Computed values

formula  space group  theory  remark  result  measured
B1 LaSe  -  SCAN  -  cell parameter a 6.098 Å  a = 6.06 Å (rock-salt)
Sc5Pb3  P6_3/mcm  PBE  -  cell parameter a 8.562 Å; c 6.199 Å  a = 8.467, c = 6.158 Å (diffraction)
antifluorite Rb2O  -  vdW-DF3-opt2  -  cell parameter a 6.720 Å  a = 6.754 Å (fluorite or antifluorite type)
TmIn3  Pm-3m  PBE+D3  -  cell parameter a 4.554 Å  a = 4.561 Å (diffraction)
CrB-type HfPt  -  BEEF-vdW  -  cell parameter a 3.387 Å; lattice parameter b 10.379 Å; c 4.337 Å  -
L21 Ni2MnSn  -  AM05  -  cell parameter a 5.956 Å  a = 6.052 Å (L2_1)
Cs3Nb2AsSe11  Cc  optB86b-vdW  -  cell parameter a 15.194 Å; lattice parameter b 13.753 Å; c 10.177 Å; β 97.92 degrees  -
CeOs4P12  Im-3  r2SCAN0  -  cell parameter a 8.042 Å  a = 8.063 Å (filled skutterudite, LaFe4P12 type)
NiO  Fm-3m  AM05  -  cell parameter a 4.117 Å  a = 4.177 Å (undoped)
TbB4  P4/mbm  MS2  -  cell parameter a 7.063 Å; c 4.009 Å  a = 7.122, c = 4.032 Å (UB4 type)
rock-salt KCl  Fm-3m  PBE  -  cell parameter a 6.378 Å  a = 6.294 Å (NaCl type, 298 K)
A15 Nb3Au  -  LAK  -  cell parameter a 5.288 Å  a = 5.203 Å (A15, arc-melted, annealed 1 week at 1400 C)
LiNiPO4  Pnma  r2SCANh  -  cell parameter a 9.991 Å; lattice parameter b 5.831 Å; c 4.661 Å  a = 10.036, b = 5.856, c = 4.676 Å (powder X-ray diffraction, on the paper's own axes)
KIn(TeO3)2  Pnma  vdW-DF3-opt2  -  cell parameter a 13.196 Å; lattice parameter b 5.900 Å; c 8.118 Å  a = 13.304, b = 5.834, c = 8.251 Å (298 K, diffraction, on the paper's own axes)
half-Heusler MnNiSb  F-43m  vdW-DF-cx  -  cell parameter a 5.840 Å  a = 5.93 Å (single crystal)
cubic Mg2Si  -  RPBE  -  cell parameter a 6.419 Å  a = 6.4 Å (CaF2 type)
NaBa4Sb3O12  Im-3m  HSEsol  -  cell parameter a 8.208 Å  a = 8.221 Å (cubic)
NbS2Cl2  C2/m  r2SCAN+rVV10  -  cell parameter a 6.258 Å; lattice parameter b 11.107 Å; c 6.666 Å; β 110.84 degrees  a = 6.278, b = 11.091, c = 6.693 Å (crystal structure determination, on the paper's own axes)
Cs5P5Se12  P-4  revPBE  -  cell parameter a 14.817 Å; c 8.062 Å  a = 13.968, c = 7.546 Å (292 K, diffraction)
natisite-type Li2TiGeO5  -  r2SCAN+rVV10  -  cell parameter a 6.595 Å; c 4.390 Å  a = 6.611, c = 4.437 Å (X-ray powder diffraction)
Na5Al3F14  P4/mnc  PBEsol  -  cell parameter a 7.021 Å; c 10.449 Å  a = 7.02, c = 10.38 Å (K7_5)
L10 NbIr  -  BLYP  -  cell parameter a 2.916 Å; c 3.942 Å  a = 2.848, c = 3.859 Å (diffraction)
marcasite CrSb2  -  HSE06+D3  D3 may have made this false  cell parameter a 6.042 Å; lattice parameter b 6.848 Å; c 3.211 Å  a = 6.028, b = 6.874, c = 3.272 Å (powder, on the paper's own axes)
roaldite (Fe4N)  -  LDA  -  cell parameter a 3.622 Å  a = 3.79 Å (powder)